{"formula": "O6 Sc1 Sr2 Ta1", "sg": "P4/mmm, tetragonal", "xc": "PET-OMAD-S (machine-learned potential)", "shear modulus (Hill average) [GPa]": 88.06, "Young's modulus (Hill average) [GPa]": 222.6, "elastic constant C11 [GPa]": 345.1, "elastic constant C12 [GPa]": 73.94, "elastic constant C13 [GPa]": 71.17, "elastic constant C33 [GPa]": 296.2}
{"formula": "Ga1 Li2 P1 Te1", "sg": "P4/mmm, tetragonal", "xc": "PET-OMat-S (machine-learned potential)", "shear modulus (Hill average) [GPa]": 16.47, "Young's modulus (Hill average) [GPa]": 43.46, "elastic constant C11 [GPa]": 75.55, "elastic constant C12 [GPa]": 66.51, "elastic constant C13 [GPa]": 10.34, "elastic constant C33 [GPa]": 58.98}
{"formula": "Nb5As6", "sg": "P63/mcm", "xc": "PET-OMat-S (machine-learned potential)", "shear modulus (Hill average) [GPa]": 44.33, "Young's modulus (Hill average) [GPa]": 114.1, "elastic constant C11 [GPa]": 144.2, "elastic constant C12 [GPa]": 68.21, "elastic constant C13 [GPa]": 67.87, "elastic constant C33 [GPa]": 113.7}
{"formula": "rutile germanium dioxide", "xc": "DFT-PBE", "shear modulus (Hill average) [GPa]": 122.2, "Young's modulus (Hill average) [GPa]": 305.1, "elastic constant C11 [GPa]": 257.4, "elastic constant C12 [GPa]": 141.8, "elastic constant C13 [GPa]": 149.9, "measured": "shear modulus = 150 GPa (tetragonal), Young's modulus = 378 GPa (tetragonal, isotropic average), C11 = 337.2 GPa (single crystal, ultrasonics), C12 = 188.2 GPa (single crystal, ultrasonics), C13 = 187.4 GPa (rutile structure, 298 K)"}
{"formula": "Ti2SiN", "sg": "R-3m", "xc": "PET-OMat-S (machine-learned potential)", "shear modulus (Hill average) [GPa]": 39.95, "Young's modulus (Hill average) [GPa]": 110.8, "elastic constant C11 [GPa]": 230.7, "elastic constant C12 [GPa]": 119.0, "elastic constant C13 [GPa]": 129.3, "elastic constant C33 [GPa]": 265.1}
{"formula": "In1 N6 Sc5", "sg": "P4/mmm, tetragonal", "xc": "PET-MAD-S 1.6 (machine-learned potential)", "shear modulus (Hill average) [GPa]": 149.1, "Young's modulus (Hill average) [GPa]": 356.3, "elastic constant C11 [GPa]": 408.9, "elastic constant C12 [GPa]": 73.85, "elastic constant C13 [GPa]": 106.1, "elastic constant C33 [GPa]": 361.4}
{"formula": "Cu1 I1 Lu1 N1", "sg": "P3m1, trigonal", "xc": "PET-OMat-S+D3(BJ) (machine-learned potential)", "shear modulus (Hill average) [GPa]": 36.23, "Young's modulus (Hill average) [GPa]": 94.46, "elastic constant C11 [GPa]": 152.8, "elastic constant C12 [GPa]": 68.44, "elastic constant C13 [GPa]": 43.95, "elastic constant C33 [GPa]": 116.7}
{"formula": "Bi1 Li2 Nb1 O6", "sg": "R3, rhombohedral", "xc": "SevenNet-l3i5 (machine-learned potential)", "shear modulus (Hill average) [GPa]": 19.20, "Young's modulus (Hill average) [GPa]": 52.62, "elastic constant C11 [GPa]": 155.9, "elastic constant C12 [GPa]": 84.94, "elastic constant C13 [GPa]": 20.74, "elastic constant C33 [GPa]": 92.42}
{"formula": "Al1 La2 O6 Ru1", "sg": "P4/mmm, tetragonal", "xc": "SevenNet-0 (machine-learned potential)", "shear modulus (Hill average) [GPa]": 58.83, "Young's modulus (Hill average) [GPa]": 160.6, "elastic constant C11 [GPa]": 306.8, "elastic constant C12 [GPa]": 164.5, "elastic constant C13 [GPa]": 134.5, "elastic constant C33 [GPa]": 301.2}
{"formula": "Si8 Ta1 W3", "sg": "P2/m, monoclinic", "xc": "PET-OMAD-S (machine-learned potential)", "shear modulus (Hill average) [GPa]": 156.3, "Young's modulus (Hill average) [GPa]": 373.9, "Poisson's ratio (Hill average)": 0.196, "longitudinal speed of sound in a polycrystal [km/s]": 6.518, "transverse speed of sound in a polycrystal [km/s]": 4.009, "elastic Debye temperature [K]": 551.6}
{"formula": "Ni1 Pd1", "sg": "Fd-3m, cubic", "xc": "EAM (force field)", "shear modulus (Hill average) [GPa]": 48.87, "Young's modulus (Hill average) [GPa]": 132.7, "highest zone-centre vibration of the computed cell [cm⁻¹]": 267.3, "energy relative to the R-3m order [meV/atom]": 1.403, "Poisson's ratio (Hill average)": 0.358, "longitudinal speed of sound in a polycrystal [km/s]": 4.610}
{"formula": "In2 O2 Te1", "sg": "I4/mmm, tetragonal", "xc": "SevenNet-l3i5 (machine-learned potential)", "shear modulus (Hill average) [GPa]": 16.42, "Young's modulus (Hill average) [GPa]": 45.81, "elastic constant C11 [GPa]": 121.8, "elastic constant C12 [GPa]": 92.35, "elastic constant C13 [GPa]": 50.95, "elastic constant C33 [GPa]": 73.27}